Calculated properties

Crystal  Space group  System  experiment  Method  Remark  Result
NiRhF6  R-3  (10-10) surface, 4.3 Å film  -  HSE  -  theoretical band gap 0.51 eV
PdZr2H2  -  (100)-oriented slab, thickness of about 8 Å, with substitution of the outermost H by Br  -  SOGGA  -  work function 3.69 eV
CaFAt  P4/nmm  -  -  DFT-LDA  -  theoretical band gap 2.77 eV
Mn2Ga5  P4/mbm  -  ordered moment 1.777 μB (for Mn, neutron diffraction)  HSE  -  density of states within about 0.4 eV of the Fermi level 0.348 states/eV per atom; spin polarisation near the Fermi level -12.91 %; largest spin moment on one atom 3.743 μB
Sn5Cd4GeO16  P-1  V_O× (site 5 of 8), 26-atom host supercell  -  GW (G0W0@r²SCAN)  -  theoretical widest gap near the Fermi level 2.209 eV; theoretical gap between filled and empty levels 2.209 eV
RhSc4Mg3  P4/mmm  V_Sc× (12-fold site), 32-atom host supercell  -  r²SCAN  doubtful  net spin moment of the cell 1.734 μB
CuIrLaCa  Amm2  (110) face, 8.6 Å thick  -  GGA-PBEsol  -  surface energy 0.94 J/m2
TlNaFr2Cl6  Fm-3m  -  -  HSE  -  theoretical gap between filled and empty levels 3.109 eV
Zn6RuIrLa8  Cmmm  -  -  SOGGA  -  density of states within about 0.4 eV of the Fermi level 0.795 states/eV per atom
Sr2Ir4AlGe3  P-4m2  neutral Ge vacancy (4-fold site), 30-atom cell  -  r²SCAN+SOC  -  density of states within about 0.4 eV of the Fermi level 0.391 states/eV per atom
SnGe7C2  I-4m2  V_Ge× (site 2 of 4), 50-atom host supercell  -  DFT-LDA  -  density of states within about 0.4 eV of the Fermi level 0.248 states/eV per atom
Cu3Sn  P63/mmc  Ta substituting for Cu, 1 in 18  -  r²SCAN  doubtful  substitution energy 1.29 eV
La6Sn3O2  I4/mmm  (101) surface, 14.3 Å film  -  BEEF-vdW  -  theoretical band gap 0.00 eV
Cr2FeSe4  C2/m  (110) face, 6.8 Å thick  -  DFT-LDA  -  net moment 1.01 μB/atom
CaGaI3  C2/m  -  -  HSE  -  theoretical smallest direct gap 3.735 eV
CuCo4Ti5  P4/mmm  (110) face, 8.3 Å thick  -  GGA-PBEsol  -  net moment 0.00 μB/atom
TeAsCl  P3m1  sheet, 2 layers  -  rVV10  -  theoretical band gap 0.32 eV
In2TeS  -  P_S in a sheet, 1/9 substitution  -  r²SCAN  -  net spin moment of the cell 1 μB; largest spin moment on one atom 0.398 μB
Ta2W2MoSi10  Fmm2  Sn substituting for Ta (site 1 of 2), 1 in 6  -  WC  -  density of states within about 0.4 eV of the Fermi level 0.193 states/eV per atom
SnNi5  Cmmm  (100) face, 5.5 Å thick  -  HSE  -  density of states within about 0.2 eV of the Fermi level 0.187 states/eV per atom; spin polarisation near the Fermi level 33.05 %; largest spin moment on one atom 0.896 μB
Ga4In4S3Se5  P3m1  -  -  r²SCAN+D3(BJ)  -  lattice constant a 3.819 Å; lattice constant c 32.60 Å
NiHfP  Pnma  Ni_P×, 24-atom host supercell  -  HSE12s  -  density of states within about 0.4 eV of the Fermi level 0.396 states/eV per atom
RuNiGaAl  Pmmm  neutral Ni-on-Al antisite, 32-atom cell, from the pure elements  -  r²SCAN+rVV10  -  defect formation energy 1.65 eV
WCaO4  C2/c  Re_W, 1/4 substitution  -  AK13  -  net spin moment of the cell 1 μB; largest spin moment on one atom 0.760 μB